First-principles data

Formula; Symmetry; Case; measured; Method; Remark; Result
(010)-oriented FeNiB2 surface; P21/m; 6.0 Å thin film; -; PBE; doubtful; surface energy 2.95 J/m2
W3MoSi8; C2/m; neutral W vacancy (site 1 of 2), 36-atom cell, from the pure elements; -; r2SCAN; -; defect formation energy 3.28 eV
BiSbTe3; P21/m; 2D sheet, layer number N = 1; -; HSEsol; -; theoretical smallest direct gap 1.374 eV
MoSi3C4; P3m1; -; -; r2SCAN; doubtful: the average over energy may be far from the value at the Fermi level itself, and can even change the other way; density of states within about 0.4 eV of the Fermi level 0.280 states/eV per atom
(101)-oriented Zr2Si surface; I4/mcm; 8.2 Å thin film; -; SevenNet-l3i5 (machine-learned potential); -; surface energy 1.70 J/m2
AlNi; P4/mmm; -; AlNi (Pm-3m): volume 11.96 Å³/atom (diffraction); r2SCAN; -; volume 11.7 Å³/atom
Se; P3121; neutral Cu interstitial, 27-atom cell; -; PBE+D3(BJ); -; largest shift of a host atom 0.445 Å
(010)-oriented Zn5SSe3Te surface; Imm2; 6.0 Å thin film; -; PBEsol; -; electron affinity 3.75 eV
Ga3NAs2; I-4m2; (100) surface, 7.6 Å film; -; PBE; -; work function 4.61 eV
(010)-oriented Ta2O5 surface; Cmmm; 19.7 Å thin film; Ta2O5 (phase not stated): electron affinity 3.3 eV; HSE06@PBE; -; electron affinity 4.04 eV
Pt3PdGe2Si2; Pm; Ga substituting for Si (Ga_Si) (8-fold site), sublattice concentration 1/8; -; PBEsol; -; "lattice constant a 5.689 Å; lattice constant b 3.601 Å; lattice constant c 6.051 Å; mean distance from the doped site to its 8 nearest neighbours 2.661 Å; change in volume per atom 0.162 %"
(110)-oriented zincblende InN surface; -; 16.1 Å thin film; -; TPSS; doubtful: it includes the strain energy of another functional's geometry; surface energy 1.35 J/m2